First-principles data

When TaNbC in #198 is calculated with PBE, the V/N is 14 A^3/atom.
When HoOBr in #130 is calculated with r2SCAN+rVV10 (remark: 4f moments left out), the magnetic moment per atom is 0.0 μB/atom.
When PdF4 in Fdd2 is calculated with r2SCAN, the magnetic moment per atom is 0.0 μB/atom.
We ran PBEsol+DMFT at 600 K with a fixed double counting on Hf<sub>3</sub>Co<sub>4</sub>NiB<sub>2</sub> in #127 (double counting: fixed, kelvin: 600) and found that its magnetic-ion PDOS normalized to the total DOS at the poorer DMFT gap edge (0 when the gap is absent or determined by a wide band) is 0.0 %.
We ran the learned potential PET-OMATPES, at its own relaxed structure and not DFT's on NiNbSe<sub>3</sub> in #12 and found that its equilibrium volume predicted by a machine-learned interatomic potential is 21.74 A^3/atom, its E<sub>f</sub> (MLIP energies, MLIP-relaxed geometries) is -0.703 eV/atom and its MLIP energy above competing phases (MLIP-relaxed structures) is 48 meV per atom.
We ran HSEsol on MoSI in F-43m and found that its computed direct band gap is 1.94 eV, its computed band gap including spin-orbit coupling is 1.68 eV, its mass density is 6.28 g/cm3 and its energy relative to the most stable decomposition products is -6 meV per atom.
When Cs<sub>3</sub>Na(CN)<sub>2</sub> in #164 is calculated with r2SCAN, the formation energy per atom is -0.2 eV/atom.
When MoN in #187 (spin-restricted) is calculated with r2SCAN, the V/N is 10 A^3/atom. When MoN (P63mc) is measured, the volume is 10.01 Å³/atom (diffraction).
When BeMnCl<sub>4</sub> in #63 is calculated with r2SCAN+U+rVV10, the magnetic moment per atom is 0.0 μB/atom.
When Cd<sub>3</sub>AsI<sub>3</sub> in #8 is calculated with r2SCAN, the magnetic moment per atom is 0.0 μB/atom.
When K<sub>2</sub>ZnSiO<sub>4</sub> in #82 is calculated with r2SCANh, the formation energy per atom is -2.4 eV/atom.
When InAlCl<sub>4</sub> in #14 is calculated with r2SCAN+rVV10, the mass density is 2.78 g/cm3, the energy relative to the most stable decomposition products is -36 meV per atom and the atomization energy per atom is 3.55 eV/atom.
When B2 Mn2 Y1 in I4/mmm is calculated with PBEsol, the computed bandgap energy is 0.0 eV.
When Na<sub>2</sub>S in #25 is calculated with r2SCAN, the magnetic moment per atom is 0.0 μB/atom.
We ran r2SCAN on Zr<sub>6</sub>SnBAs in #174 and found that its formation energy per atom is -0.7 eV/atom.
We ran r2SCAN+rVV10 on Sc<sub>2</sub>ZrAs<sub>2</sub>Se<sub>2</sub> in #14 and found that its V/N is 23 A^3/atom.
We ran PBE on TaMnSi in #189 and found that its largest site-resolved magnetic moment is 1.54 μB, its magnetisation μ<sub>0M</sub> is 0.08 T, its magnitude of the spin polarisation of the Fermi-level density of states is 23 % and its energy advantage of parallel spin alignment over the best alternative arrangement is -54 meV per magnetic atom.
We ran PBE on TaPd<sub>2</sub> in #71 and found that its formation energy per atom is -0.5 eV/atom.
When Li<sub>2</sub>SrSnO<sub>4</sub> in #121 is calculated with r2SCAN, the computed bandgap energy is 3.5 eV.
We ran HSE06 on CsMn<sub>2</sub>AsTe in #107 and found that its computed bandgap energy is 1.8 eV.
We ran r2SCAN on MnSe in #223 and found that its V/N is 22 A^3/atom. In experiments on MnSe (P63mc), the volume is 24.70 Å³/atom (diffraction).
When Ba<sub>9</sub>FeO<sub>10</sub> in #164 is calculated with r2SCAN+U, the magnetic moment per atom is 0.0 μB/atom.
We ran HSE06 on Li<sub>2</sub>Mo<sub>3</sub>Se<sub>4</sub> in #148 and found that its computed direct band gap is 2.10 eV.
We ran r2SCAN on UOsIrSi<sub>2</sub> in #129 and found that its largest site-resolved magnetic moment is 2.19 μB, its magnetisation μ<sub>0M</sub> is 0.00 T, its magnitude of the spin polarisation of the Fermi-level density of states is 0.0 % and its energy advantage of parallel spin alignment over the best alternative arrangement is -39 meV per magnetic atom.